Calculated properties

rhombohedral Bi4 K1 Pd3 (space group #166); r²SCAN; total magnetic moment per atom 0.00 μB per atom
trigonal Cd1 Li1 P2 Sc1 (space group #156); r2SCAN+rVV10; computed lowest direct bandgap 1.24 eV
Li3CuS2 (space group Ibam); r2SCAN+rVV10; conduction-band effective mass 0.38 m_0
NaSrSCl (space group P4/mmm); optB86b-vdW; computed band-gap energy 2.96 eV
Hf3BN (space group R-3m); r²SCAN; total magnetic moment per atom 0.00 μB per atom
monoclinic Bi2 Nb1 O8 Sb1 (space group #5); r2SCAN+rVV10; ΔHf -1.92 eV per atom
triclinic Al1 Bi2 Br1 Cl4 Se2 (space group #2); r2SCAN+rVV10; total magnetic moment per atom 0.00 μB per atom
L12 YPd3 (space group Pm-3m); r²SCAN; total magnetic moment per atom 0.00 μB per atom
orthorhombic Ga1 Na1 Ni1 Sr1 (space group #63); r²SCAN; solar absorption efficiency of a flat surface 36 %; plasmonic quality factor −ε1/ε2 at 633 nm 0.70; reflectance at 633 nm 57 %; luminous transmittance in daylight (10 nm film) 53 %; reflectance difference between polarizations at 633 nm 7 points; mean imaginary relative permittivity ε″ due to interband transitions in the 800–2500 nm range 23.8
cubic Be1 Ga1 Ir2 (space group #225); r²SCAN; total magnetic moment per atom 0.00 μB per atom
alpha-boron oxide; r²SCAN; ρ 2.53 g/cm³; E_compound − E_competing phases -1925 meV atom⁻¹; E_coh per atom 6.72 eV per atom [experimental value: density 2.56 g/cm³ (B2O3-I (hexagonal)), cohesive energy 6.4718 eV per atom (hexagonal, 0 K)]
hexagonal La₂O₃ (lanthanum oxide) (space group #194); a learned potential, harmonic, on a structure that the potential relaxed and DFT didn't; MLIP-predicted lowest ω_opt(Γ) (< 0 if imaginary) -20 cm⁻¹; highest Γ-point phonon frequency without LO-TO splitting (machine-learning potential) 538 cm⁻¹; phonon ω_min over cell-doubling q (ML potential, < 0 if imaginary) -15 cm⁻¹; MLIP minimum phonon frequency ω_min (negative if imaginary, otherwise 0) -20 cm⁻¹; highest phonon frequency from a machine-learned interatomic potential 564 cm⁻¹ [experimental value: La2O3 (P-3m1): highest zone-centre phonon 408 cm⁻¹ (single crystal, Raman spectroscopy)]
cubic Cs1 F6 K1 Zr1 (space group #216); r²SCAN; ε_elec from r2SCAN 1.93
tetragonal Ni1 P2 Pd1 Tb1 (space group #119); PBEsol, quasi-harmonic to first order; αL (directional mean, 300 K, PBEsol) 13.4 ppm/K; average αL (PBEsol, 300–1000 K) 14.2 ppm/K; PBEsol Grüneisen parameter γ at 300 K 2.39; αV BT (300 K, PBEsol) 6.09 MPa/K
orthorhombic Li2 Pt1 Se2 (space group #36); r2SCAN, of the electrons alone; birefringence Δn 0.912; optical refractive index 2.909
tetragonal Hg₂AlF₅·2H₂O (space group #108); the Bethe-Salpeter equation (on r2SCAN's bands); S1 exciton binding energy (BSE) 0.851 eV; E(first bright exciton) − E(S1) 0.000 meV; E(first non-dark singlet) − E(S1) 0.000 meV; total oscillator strength of the first bright excitonic transition 1.04 per nm³; first bright exciton's oscillator strength in its most strongly absorbed polarisation 1.6 per nm³; singlet–triplet exchange splitting of the lowest exciton 879.8 meV